DFT results

Formula & Symmetry & System & measured & Functional & Remark & Volume per atom [Å³ per atom] \\
\hline
zinc-blende Sn$_{0.5}$Ge$_{0.5}$ & - & - & - & RPBE & - & 30.8 \\
Pt$_{3}$Fe & P4/mmm & -1.6% uniaxial strain along [001] & unstrained Pt3Fe (Pm-3m): volume = 14.42 Å³/atom (diffraction) & MEAM (force field) & - & 14.2 \\
AlInMgO$_{4}$ & R3m & +0.5% uniaxial strain along [0001] & - & DFT (PBEsol) & - & 11.2 \\
MgGeP2 & I-42d & - & - & SevenNet-l3i5 (machine-learned potential) & - & 22.6 \\
Sn$_{6}$SSe$_{3}$Te$_{2}$ & C2/m & -2.4% biaxial strain in the (001) plane & - & DFT (PBEsol) & - & 26.7 \\
PtNb$_{2}$S$_{2}$Se$_{4}$ & P3m1 & - & - & rev-vdW-DF2 & - & 20.9 \\
ordered Hf$_{0.5}$Ti$_{0.5}$Si & Pmmn & - & - & DFT (PBE) & - & 16.4 \\
monoclinic hafnium(IV) oxide & P2$_{1}$/c & +3% uniaxial strain along [010] & unstrained HfO2 (P21/c): volume = 11.53 Å³/atom (diffraction) & PET-OMAD-S (machine-learned potential) & - & 11.3 \\
NbGaRb$_{8}$O$_{8}$ & C2/m & - & - & DFT (PBE) & - & 23.7 \\
NaK$_{5}$Se$_{3}$ & P-62m & - & - & DFT (r2SCAN) & - & 36.4 \\
ordered Mg$_{2}$Sn$_{0.5}$Si$_{0.5}$O$_{4}$ & P2/m & at 12 GPa & - & rigid-ion Morse (force field) & - & 9.6 \\
Ti$_{3}$PbSr$_{2}$O$_{9}$ & P4/mmm & at 16 GPa & - & DFT (PBE) & - & 11.4 \\
BiAg$_{2}$PO$_{6}$ & R3 & - & - & DFT (LDA) & - & 12.1 \\
ordered Sn$_{0.3}$Si$_{0.2}$Ge$_{0.5}$ & R3m & +1.6% uniaxial strain along [0001] & - & MACE-MPA-0 (machine-learned potential) & - & 26.1 \\
ordered MgS$_{0.25}$Se$_{0.5}$Te$_{0.25}$ & Pmm2 & - & - & PET-OMAD-S+D3(BJ) (machine-learned potential) & - & 25.9 \\
IrTa$_{2}$ & I4/mcm & - & - & DFT (PBE) & - & 17.6 \\
delafossite copper tantalum nitride & R-3m & -3% uniaxial strain along [1-100] & unstrained CuTaN2 (R-3m): volume = 12.38 Å³/atom (293 K, diffraction) & DFT (r2SCAN) & - & 12.2 \\
ordered Ba$_{0.5}$Sr$_{0.5}$TiO$_{3}$ & Cm & -2% biaxial strain in the (001) plane & - & rigid-ion Morse (force field) & doubtful & 12.2 \\
In4PSb3 & P3m1 & +0.8% biaxial strain in the (0001) plane & - & vdW-DF2 & - & 38.1 \\
La4PdNiO8 & C2/m & - & - & MACE-MPA-0 (machine-learned potential) & not the ground state & 15.1 \\
ZrTiN2 & R-3m & +3% biaxial strain in the (0001) plane & - & BLYP & - & 11.7 \\
BaSrMn2O6 & P-6m2 & spins ferromagnetic & - & DFT (PBEsol) & - & 12.9 \\
ordered SnZnS$_{0.5}$Se$_{1.5}$ & Pm & at 2 GPa & - & rev-vdW-DF2 & - & 23.8 \\
tetragonal TlInSe2 & I4/mcm & - & volume = 27.90 Å³/atom (diffraction) & optB88-vdW & - & 29.3 \\
ZrPdNi2Si4 & Pm & +1.5% biaxial strain in the (001) plane & - & DFT (r2SCAN) & - & 14.4 \\
lanthanum aluminium oxide & Imma & - & LaAlO3 (Pm-3m): volume = 11.11 Å³/atom (diffraction) & DFT (PBEsol) & - & 10.8 \\
InNa$_{5}$S$_{4}$ & P2$_{1}$/m & - & - & DFT (PBEsol) & - & 22.9 \\
HfTiBN & R3m & - & - & PET-MAD-S 1.6 (machine-learned potential) & - & 11.7 \\
Ta2W3CN4 & P-6m2 & - & - & DFT (r2SCAN) & - & 10.6 \\
ordered Hf$_{0.5}$Zr$_{0.5}$Si & Cmmm & - & - & DFT (PBE) & - & 17.9 \\
HfGeSiO$_{6}$ & P2 & - & - & SevenNet-l3i5 (machine-learned potential) & - & 18.3 \\
ordered In$_{0.75}$Ga$_{0.25}$Te & I422 & +3% biaxial strain in the (001) plane & - & MACE-MPA-0 (machine-learned potential) & - & 33.9 \\